DFT results

K2TiSiO5 in C2/m, No. 12, compare: mixture / RPBE / GGA-RPBE atomic volume: 19.72 Å3/atom / ΔE_f (RPBE): -2.486 eV per atom
LiAgIn2Se4 in I-4, No. 82 / DFT (r2SCAN) / mean atomic volume: 27.2 Å3/atom
β-Tl3VO4 in Imm2 / DFT-PBE / density: 7.10 g/cm3 / ΔE vs. competing phases: -37 meV/atom / atomisation energy per atom: 4.53 eV per atom
LiNiO2 in C2/c, No. 15 / DFT (r2SCAN) / density: 4.89 g/cm3 / ΔE vs. competing phases: 15 meV/atom / atomisation energy per atom: 4.52 eV per atom / total density of states (TDOS) at E_F: 0.04 per eV per atom; vs experimental value: LiNiO2 (R-3m): density 4.78 g/cm³
Cs2FeAuF6 in Fm-3m, No. 225 / DFT (r2SCAN) / magnetization M: 0.00 μ_B/atom
NaHgO in I4/mmm, No. 139 / r2SCAN+rVV10 / magnetization M: 0.00 μ_B/atom
monoclinic TaNi3 / DFT-PBE / mean atomic volume: 12.4 Å3/atom; vs experimental value: TaNi3 (Pmmn): volume 12.34 Å³/atom (diffraction)
antiferrodistortive SrTiO3 / DD-r2SCANH with spin-orbit coupling / calculated E_gap: 3.78 eV; vs experimental value: band gap 3.26 eV (perovskite, single crystal, 3 K, optical absorption)
MnRu2S6 in Pnnm, No. 58 / DFT (r2SCAN) / calculated minimum direct band gap: 0.78 eV
D023-ZrGa3 in I4/mmm, No. 139 / DFT-PBE / E_f: -0.49 eV per atom
Cs2RbNpO5 in P4/mmm, No. 123 / r2SCAN, harmonic / r2SCAN-calculated lowest optical vibrational frequency at Γ (minus sign for imaginary modes): 19 1/cm / highest zone-centre mode frequency from r²SCAN, neglecting LO–TO splitting: 705 1/cm / softest cell-doubling zone-boundary phonon in r2SCAN (imaginary frequencies given as negative): 20 1/cm / most negative vibrational frequency with the r2SCAN meta-GGA (0 if all frequencies are real): 0 1/cm / maximum phonon frequency (r2SCAN): 737 1/cm / average phonon frequency (r2SCAN): 225 1/cm
HgCl in Fdd2, No. 43 / r2SCAN+rVV10 / magnetization M: 0.00 μ_B/atom
CsBa7Ge3Bi in Pm, No. 6 / hybrid DFT (HSE06) / calculated minimum direct band gap: 0.45 eV
Ge2As2Te5 in P-3m1, No. 164 / r2SCAN+rVV10 / magnetization M: 0.00 μ_B/atom
SiHF3 in P21/c, No. 14 / r2SCAN+D4 / density: 2.08 g/cm3 / ΔE vs. competing phases: 0 meV/atom
TaSeS in P63mc / r2SCAN+rVV10 / mean atomic volume: 20.9 Å3/atom